Computed values

Crystal	Space group	System	lab value	Method	Remark	Calculated smallest direct gap [eV]
4H-silicon carbide	-	-	SiC (3C, F-43m): smallest direct gap 5.8 eV (X5v-X1c critical point transition, assigned with band calculation, reflectivity)	HSE06@PBE	-	4.395
hexagonal BaBiLi	No. 187	(112̄0)-oriented surface, 12.1 Å film	-	DFT-HSE06	-	0.445
zinc(II) selenide	-	(110)-oriented slab, about 12 Å thick, with S for the outermost Se	-	DFT-HSE06	-	2.663
rhombohedral aluminium oxide	No. 148	-	Al2O3 (sapphire, R-3c): band gap 9.0 eV	DFT-PBEsol	-	5.730
anatase-type zirconium oxide	No. 141	(001)-oriented surface, 13.3 Å film	bulk ZrO2 (monoclinic, P21/c): smallest direct gap 5.3 eV (electron energy loss spectroscopy)	HSE06@PBE	-	5.261
Ga3P2As	P3m1	(11-20) surface, 3.9 Å film	-	DFT-PBE	-	1.983
Cs2BrI	P4/mmm	(110) surface, 15.5 Å film	-	DFT-PBEsol	-	3.733
SnGeO4	Pmn21	-	-	DFT-r2SCAN	-	1.266
layered hexagonal aluminum nitride	No. 194	(112̄0)-oriented surface, 9.9 Å film	AlN (F-43m): smallest direct gap 5.93 eV (film, spectroscopic ellipsometry)	DFT-HSE06	-	3.084
cristobalite silicon dioxide	No. 92	(100)-oriented surface, 7.6 Å film	bulk SiO2 (P42/mnm): optical gap 8.75 eV (single crystal, 290 K, optical absorption threshold)	DFT-PBE	-	5.268
zincblende tin carbide	No. 216	(110)-oriented surface, 3.6 Å film, hydrogen-capped	-	HSE06+D3(BJ)	-	4.199
indium(III) antimonide	-	(110)-oriented slab, about 9 Å thick, with P for the outermost Sb	-	HSE06@PBE	-	0.805
monoclinic SeTe	No. 5	-	Se0.5Te0.5 (alloy, P3121): optical gap 0.75 eV (approximate, nominal composition, optical absorption)	DFT-PBE	-	0.497
cadmium metastannate	-	(0001)-oriented slab, about 15 Å thick (on the ordered crystal's own axes), with Sr for the outermost Cd	-	HSE06@PBE	-	3.227
triclinic diarsenic trisulfide	No. 2	-	As2S3 (phase not stated): smallest direct gap 2.9 eV (single crystal, 10 K, strong direct-transition edge, optical absorption)	HSE06@PBE	-	2.619
tetragonal BaCdFSb	No. 129	(100)-oriented surface, 9.3 Å film	-	HSE06@PBE	-	1.291
alpha-magnesium dichloride	-	nanosheet, 3 layers	bulk MgCl2 (R-3m): band gap 9.2 eV	HSE06@PBE	-	7.214
tetragonal As₄CZr₄	No. 139	(100)-oriented surface, 9.3 Å film	-	DFT-PBEsol	-	0.281
4H-tin(IV) sulfide	-	-	SnS2 (CdI2 type, P-3m1): smallest direct gap 2.88 eV (single crystal, forbidden direct transitions, optical absorption)	DFT-HSE06	-	2.233
orthorhombic ordered Sn₀.₅Ge₀.₅Se	No. 36	(110)-oriented surface, 8.3 Å film	-	HSE06@PBE	-	1.307
trigonal AlGa₂P₂Sb	No. 156	(112̄0)-oriented surface, 8.1 Å film	-	DFT-PBEsol	-	1.225
ZnSiO3	C2/m	-	-	revPBE	-	2.908
rhombohedral PbSSeSn	No. 160	(112̄0)-oriented surface, 6.3 Å film	-	PBE0@PBE	-	1.715
polar orthorhombic hafnium dioxide	No. 29	(100)-oriented surface, 10.4 Å film	bulk HfO2 (monoclinic, P21/c): smallest direct gap 5.61 eV (powder, 300 K, diffuse reflectance)	revPBE	doubtful: the cells may differ in a second way, such as a distortion that only some of them made, so their differences needn't come from the stated change	4.130